Q: What does DFT-PBE give for HfY₂GeO₇ (Cm) (-0.8% uniaxial deformation along [010])?
A: The volume per atom is 15.4 Å^3/atom.

Task: estimate the PET-OMAD-S (machine-learned potential) result for ordered CdS₀.₅Se₀.₅ (P4̄m2) (P4̄m2 ordering, 33% unlike pairs).
Answer: volume per atom 26.4 Å^3/atom

When SnO2 (P42/mnm) is measured, the volume is 11.91 Å³/atom (diffraction).
Q: What does MACE-MPA-0 (machine-learned potential) give for SnO₂ (stannic oxide) (P4₂/nmc)?
A: The volume per atom is 11.8 Å^3/atom.

Q: What does DFT (r2SCAN) give for YGaIn₂N₄ (Pm) (+1% uniaxial deformation along [001])?
A: The volume per atom is 15.1 Å^3/atom.

Experiment gives Pd (Fm-3m) a volume of 14.75 Å³/atom (diffraction).
Task: estimate the DFT-PBEsol result for face-centered cubic palladium.
Answer: volume per atom 14.5 Å^3/atom

Task: estimate the DFT-PBEsol result for ordered Sc₀.₂₅Ga₀.₂₅Al₀.₅N (Cm).
Answer: volume per atom 11.6 Å^3/atom

In experiments on unstrained BiSrO2I (Cmcm), the volume is 22.80 Å³/atom (diffraction).
Q: What does DFT-PBEsol give for BiSrO₂I (Cmcm) (-1.5% uniaxial deformation along [100])?
A: The volume per atom is 22.3 Å^3/atom.

Q: What does DFT (LDA) give for AlAgSSe (Cc)?
A: The volume per atom is 21.9 Å^3/atom.

Task: estimate the DFT (LDA) result for ordered Ge₀.₂Sn₀.₈ (R3̄m).
Answer: volume per atom 31.9 Å^3/atom

Experiment gives unstrained NiSe (P63/mmc) a volume of 15.55 Å³/atom (diffraction).
Task: estimate the PET-OMat-S (machine-learned potential) result for sederholmite (nickel(II) selenide) ((0001) plane strained biaxially by -1%).
Answer: volume per atom 15.3 Å^3/atom

Q: What does MACE-MPA-0 (machine-learned potential) give for GaBi (gallium bismuthide) (R3̄m)?
A: The volume per atom is 27.3 Å^3/atom.

Q: What does DFT (LDA) give for NbWCdKO₆ (F4̄3m)?
A: The volume per atom is 12.0 Å^3/atom.

Q: What does DFT-PBEsol give for GaAuScZr (F4̄3m)?
A: The volume per atom is 18.9 Å^3/atom.

In experiments on SiO2 (P3221), the volume is 12.57 Å³/atom (diffraction).
Task: estimate the PET-OMat-S+D3(BJ) (machine-learned potential) result for SiO₂ (silicon dioxide) (I4₁/amd).
Answer: volume per atom 8.7 Å^3/atom

Task: estimate the DFT-PBEsol result for W₂Ta (Fmmm) ((001) plane strained biaxially by +1.5%).
Answer: volume per atom 16.5 Å^3/atom

Q: What does PET-OMat-S (machine-learned potential) give for Ni3Cu3Sb2 (Pmm2)?
A: The volume per atom is 13.7 Å^3/atom.

Task: estimate the SevenNet-l3i5 (machine-learned potential) result for PdNi (Pmmn).
Answer: volume per atom 13.2 Å^3/atom

Q: What does PBEsol+D3(BJ) give for ordered Ga₀.₇₅Al₀.₂₅Sb (Cm)?
A: The volume per atom is 28.3 Å^3/atom.

Task: estimate the DFT (r2SCAN) result for rocksalt hafnium monocarbide ((110) plane strained biaxially by +3%).
Answer: volume per atom 13.0 Å^3/atom

Task: estimate the DFT (LDA) result for CoFeSr₂O₆ (Fm3̄m).
Answer: volume per atom 10.4 Å^3/atom

Task: estimate the PET-MAD-S 1.6 (machine-learned potential) result for BAlSbAs (Cm).
Answer: volume per atom 20.8 Å^3/atom

Q: What does PET-OMat-S (machine-learned potential) give for PbAs₂O₆ (P3̄1m)?
A: The volume per atom is 13.3 Å^3/atom.

Task: estimate the rVV10 result for Pb₂OTe (P4̄m2).
Answer: volume per atom 27.6 Å^3/atom

Measurements on AgZn (Pm-3m) find a volume of 15.72 Å³/atom (diffraction).
Task: estimate the PET-OMat-S (machine-learned potential) result for beta′-AgZn (Pm-3m).
Answer: volume per atom 16.1 Å^3/atom